We ran r2SCAN meta-GGA on CsCuSe [Cmcm] (-1.2% [100] uniaxial strain) and found that its static relative permittivity is 7.
We ran DFT (PBEsol) on InGa3Al4P8 [R3m] and found that its static relative permittivity is 12.
We ran r2SCAN meta-GGA on LaPtBiO6 [P312] and found that its static relative permittivity is 15.
We ran DFT (PBEsol) on Li2HgSiSSe3 [Cm] and found that its static relative permittivity is 11.
We ran r2SCAN meta-GGA on RbSiH2 [C2] and found that its static relative permittivity is 5.
We ran r2SCAN+D4 on ordered AlP0.4As0.6 [I-4m2] and found that its static relative permittivity is 10.
When ZnHfN2 [I-42d] ((001) biaxial strain, ε_∥ = +2.4%, ε_⊥ = 0) is calculated with r2SCAN meta-GGA, the static relative permittivity is 12.
We ran DFT (PBEsol) on TeO3 [R-3c] ((10-10) biaxial strain, ε = +0.8%) and found that its static relative permittivity is 15.
When HfGeO4 [I-4m2] is calculated with DFT (PBEsol), the static relative permittivity is 13.
We ran DFT (PBEsol) on ordered Cd0.5Mg0.5S0.25Te0.25Se0.5 [Amm2] (remark: doubtful) and found that its static relative permittivity is 9.
We ran r2SCAN+D3(BJ) on ZnAl2O4 spinel (-2.25% axial strain along [111] at fixed cross-section) and found that its static relative permittivity is 8. When unstrained ZnAl2O4 (Fd-3m) is measured, the static permittivity is 8.5 (microwave dielectric measurement).
When Ba2CN2Cl2 [C2/m] is calculated with SG4, the static relative permittivity is 8.
We ran r2SCAN meta-GGA on CaPdF6 [Fm-3m] ((111) biaxial strain, ε = +2%) and found that its static relative permittivity is 5.
We ran r2SCAN+D3(BJ)-ATM on KICl2 [P63/mmc] and found that its static relative permittivity is 5.
We ran DFT (PBEsol) on scheelite-type YVO4 ((100) biaxial strain, ε = -3%) and found that its static relative permittivity is 17. In experiments on unstrained YVO4 (I41/amd), the static permittivity is 11.03 (polycrystal, microwave TE01δ resonator).
We ran DFT (PBEsol) on RbSnP [R3m] (remark: doubtful) and found that its static relative permittivity is 12.
We ran DFT (PBEsol) on alpha-quartz GeO2 [P3121] ((0001) biaxial strain, ε_∥ = +3%, ε_⊥ = 0) and found that its static relative permittivity is 6. Measurements on unstrained GeO2 (P42/mnm) find a static permittivity of 14.5 (single crystal, in the basal plane, infrared reflectance).
When Na2GeMoN4 [I-4] (+1.6% [001] uniaxial strain) is calculated with r2SCAN meta-GGA, the static relative permittivity is 12.
We ran r2SCAN+D3(BJ) on CdAlInO4 [Imma] and found that its static relative permittivity is 10.
When NaAlPoTe [Ima2] is calculated with DFT (PBEsol) (remark: doubtful), the static relative permittivity is 18.
We ran DFT (PBEsol) on HfZr2SiC4 [P3m1] ((11-20) biaxial strain, ε = -1.5%) (remark: doubtful) and found that its static relative permittivity is 22.
When CsIrO2 [P-3m1] is calculated with r2SCAN+D3(BJ)-ATM, the static relative permittivity is 14.
We ran r2SCAN meta-GGA on NaLaRuH6 [F-43m] (+6.75% shear strain between [001] and [110]) and found that its static relative permittivity is 12.
When CsAuF6 [R-3] ((10-10) biaxial strain, ε_∥ = -3%, ε_⊥ = 0) is calculated with r2SCAN meta-GGA, the static relative permittivity is 4.
When Na2YBiTe4 [P2/m] ((100) biaxial strain, ε = -2%) is calculated with r2SCAN meta-GGA, the static relative permittivity is 23.
When beta-TaNO [P21/c] ((010) biaxial strain, ε = -0.8%) is calculated with r2SCAN meta-GGA, the static relative permittivity is 25.
We ran r2SCAN meta-GGA on Li2ZnSnSe2Te2 [C2] (on the lattice of Li2CdSnSe2Te2) (remark: doubtful) and found that its static relative permittivity is 10.
We ran DFT (PBEsol) on Ca2TiPtO6 [I4/m] (remark: doubtful) and found that its static relative permittivity is 37.
When CaMgHf2O6 [Imm2] is calculated with DFT (PBEsol), the static relative permittivity is 30.
We ran DFT (PBEsol) on Ba4As2HBr [R-3m] ((0001) biaxial strain, ε = -1.5%) (remark: doubtful) and found that its static relative permittivity is 19.
We ran DFT (PBEsol) on RbIF6 [R-3] and found that its static relative permittivity is 8.
We ran r2SCAN meta-GGA on BaPb2F6 [Immm] and found that its static relative permittivity is 27.